orthorhombic GaMn2B2 (No. 65); r2SCAN meta-GGA; magnetic moment: 0.0 μB/atom
SrCd3O4 (Imm2), (010) surface; r2SCAN meta-GGA; surface energy: 0.6 J/m2
rhombohedral GaCo4Fe3(11-23) slab (No. 166); r2SCAN meta-GGA; surface energy: 2.7 J/m2
orthorhombic CuPdHf4(100) slab (No. 65); r2SCAN meta-GGA; surface energy: 2.0 J/m2
Al2SiSe (I-42d); r²SCANh; volume: 23 Å³/atom
Ba2YMn3O7 (Pmmm); GGA-PBEsol; largest atomic moment: 3.21 μB; magnetisation: 0.00 T; size of the spin polarisation at Fermi level: 0.00 %; lead of parallel spins over the best other order: -78 meV per magnetic atom
double perovskite CaBa2TeO6; r2SCAN meta-GGA; shear modulus: 72 GPa; Young's modulus: 179 GPa
orthorhombic Y2TeS2 (No. 71); HSE06 hybrid DFT; formation energy: -2.1 eV/atom
monoclinic Sn3SrO2F10 (No. 12); r2SCAN meta-GGA; calculated band gap: 4.2 eV
tetragonal Ga5AgS8 (No. 111); r2SCAN meta-GGA; lattice thermal conductivity in its best direction at 300 K by the Boltzmann equation in r2SCAN: 5.30 W/(m K)
orthorhombic Cu3La (No. 62); r2SCAN meta-GGA; bulk modulus: 86 GPa
cubic Al8SbAs7 (No. 216); r²SCANh, of the electrons alone, at long wavelengths; birefringence: 0.000; refractive index: 2.854
tetragonal Al4Co2Mn (No. 139); r2SCAN meta-GGA; formation energy: -0.4 eV/atom
monoclinic Bi3NdS6 (No. 11); r²SCAN+rVV10; shear modulus: 20 GPa; Young's modulus: 53 GPa
orthorhombic AuSbS (No. 62); r²SCAN+rVV10; volume: 26 Å³/atom
orthorhombic PtHfGe (No. 62); GGA-PBEsol; magnetic moment: 0.0 μB/atom
chalcopyrite GaCuS2 (No. 122); r2SCAN meta-GGA; electronic permittivity: 7.42; lowest optical vibration at Γ: 84 cm⁻¹; highest vibration at Γ, with the longitudinal shift: 389 cm⁻¹; mean frequency of the polar vibrations: 298 cm⁻¹ [measured: electronic permittivity = 6.15 (chalcopyrite)]
tetragonal AgPd4Pr (No. 123); r2SCAN meta-GGA; density: 10.57 g/cm³; energy above competing phases: 28 meV/atom; states at Fermi level: 0.40 per eV per atom
tetragonal PdHf2Sb3 (No. 115); the Boltzmann equation for a metal (r²SCAN, scaled by Ziman's formula, with PBEsol's spin-orbit correction); phonon-limited resistivity at 77 K by Ziman's formula in r2SCAN, with any correction for spin-orbit coupling: 8.74 μΩ cm
RbTiTaO5 (Pnma), (001) surface; r2SCAN meta-GGA; surface energy: 0.3 J/m2
orthorhombic Bi2PbO5 (No. 62); r²SCAN+rVV10; volume: 16 Å³/atom
monoclinic In4BaSe7 (No. 7); r²SCAN+rVV10; density: 5.21 g/cm³; energy above competing phases: 36 meV/atom; cohesive energy: 3.61 eV/atom
tetragonal AlGaSb2 (No. 115); r2SCAN meta-GGA; electronic permittivity by r2SCAN: 12.54
orthorhombic ZnBa2Sb2 (No. 72); r²SCAN+rVV10; lattice thermal conductivity in its best direction at 300 K by the Boltzmann equation in r2SCAN: 1.96 W/(m K)
normal spinel Al2MgO4; HSE06 hybrid DFT; calculated least direct gap: 7.22 eV; density: 3.59 g/cm³; energy above competing phases: -47 meV/atom [measured: density = 3.55 g/cm³ (spinel)]
trigonal CuLuS2 (No. 156); r²SCANh; volume: 20 Å³/atom [measured: CuLuS2 (Pnma): volume = 20.06 Å³/atom (diffraction)]
cubic In3Se4 (No. 215); r²SCAN+rVV10; bulk modulus: 30 GPa
tetragonal Hf3Se2 (No. 139), scheme: MBD-FI, parts: layers; HSE06+MBD-FI; exfoliation energy in HSE06+MBD-FI: 39.1 meV/Å²
tetragonal Al3CuP2Se2(001) slab (No. 115); r2SCAN meta-GGA; surface energy: 0.3 J/m2
tetragonal VSc3O (No. 123); r2SCAN meta-GGA; density: 3.81 g/cm³; energy above competing phases: 66 meV/atom; cohesive energy: 5.14 eV/atom; states at Fermi level: 0.50 per eV per atom
orthorhombic CuYBaS3 (No. 63); an optimally tuned hybrid (PBE-based, with a spin-orbit correction); calculated excess of the least direct gap over the band gap, by the optimally tuned hybrid: 0.29 eV
W2O3I4 (C2/m); r²SCAN+rVV10; formation energy: -1.2 eV/atom